DFT results

[SevenNet-l3i5 (machine-learned potential)] SrZrP2O8 [C2/m]: mean atomic volume = 15 Å3/atom
[SOGGA] HgZn3S2Se2 [Pm]: mean atomic volume = 22 Å3/atom
[LDA] GaB [R3m]: mean atomic volume = 12 Å3/atom
[PBEsol] rhombohedral In4P3Sb [R3m, No. 160]: mean atomic volume = 28 Å3/atom
[PBEsol] TeO3 [R-3c], +0.8% biaxial strain in the (10-10) plane: mean atomic volume = 12 Å3/atom [experiment: unstrained TeO3 (R-3c): volume = 11.35 Å³/atom (diffraction)]
[HSE06] orthorhombic Al4P2AsSb [Pmm2, No. 25]: mean atomic volume = 23 Å3/atom
[r2SCAN] orthorhombic MgScTiCSn [Pmmm, No. 47]: mean atomic volume = 17 Å3/atom
[PBEsol] chalcopyrite AgAlS2: mean atomic volume = 21 Å3/atom [experiment: volume = 20.80 Å³/atom (diffraction)]
[HSE06] tetragonal Ti5MoCo4 [P4/mmm, No. 123], +1.5% biaxial strain in the (110) plane: mean atomic volume = 14 Å3/atom
[PBEsol] trigonal Ga2AlBSb4 [P3m1, No. 156]: mean atomic volume = 26 Å3/atom
[HSE06] hexagonal K4Na2PAs [P-6m2, No. 187]: mean atomic volume = 32 Å3/atom
[PET-OMAD-S (machine-learned potential)] Ba3BiO [Pm-3m]: mean atomic volume = 31 Å3/atom
[PET-OMAD-S (machine-learned potential)] orthorhombic W3Zn2CdGe6 [Fmmm, No. 69]: mean atomic volume = 16 Å3/atom
[PET-MAD-S 1.6 (machine-learned potential)] 4H-Ge [P63/mmc], +3.6% biaxial strain in the (11-20) plane: mean atomic volume = 24 Å3/atom [experiment: unstrained Ge (Fd-3m): volume = 22.64 Å³/atom (298 K, diffraction)]
[rVV10] WTiMoS6 [P3m1]: mean atomic volume = 19 Å3/atom
[HSE06] orthorhombic Co4GaAl2Sn [Pmmm, No. 47] (remark: doubtful): mean atomic volume = 13 Å3/atom
[HISS] trigonal Cd3BeS3Te [P3m1, No. 156]: mean atomic volume = 25 Å3/atom
[SCAN] BN [F-43m]: mean atomic volume = 6 Å3/atom [experiment: volume = 5.91 Å³/atom (diffraction)]
[r2SCAN] rhombohedral Cd3Zn4O7 [R3m, No. 160]: mean atomic volume = 14 Å3/atom
[LDA] Ti6InSn2 [P-62m]: mean atomic volume = 18 Å3/atom
[PET-OMat-S (machine-learned potential)] orthorhombic Mg3Cu2Zn [Cmmm, No. 65]: mean atomic volume = 16 Å3/atom
[HSE06] cubic Ca4Au4BiSb3 [P-43m, No. 215]: mean atomic volume = 26 Å3/atom
[HSE06] Mo3W5 [Pmm2]: mean atomic volume = 16 Å3/atom
[r2SCAN] NaBaHgAs [F-43m]: mean atomic volume = 29 Å3/atom
[PET-OMat-S (machine-learned potential)] HfTiGeSi3 [C2]: mean atomic volume = 16 Å3/atom
[PBEsol] AgSbO3 [C2/m]: mean atomic volume = 14 Å3/atom [experiment: AgSbO3 (Fd-3m): volume = 13.44 Å³/atom (298 K, diffraction)]
[r2SCAN] MoCo2 [Immm], +3% biaxial strain in the (001) plane: mean atomic volume = 13 Å3/atom
[r2SCAN] monoclinic PbGe2 [C2/m, No. 12]: mean atomic volume = 28 Å3/atom
[PET-OMat-S (machine-learned potential)] orthorhombic SnGe [Pmna, No. 53]: mean atomic volume = 30 Å3/atom
[HISS] ScAg2In4 [P4/mmm]: mean atomic volume = 22 Å3/atom
[HSEsol] tetragonal TiZrSb [I4/mmm, No. 139]: mean atomic volume = 20 Å3/atom
[HSE06] orthorhombic Hf2TiFe6Sn3 [Immm, No. 71]: mean atomic volume = 14 Å3/atom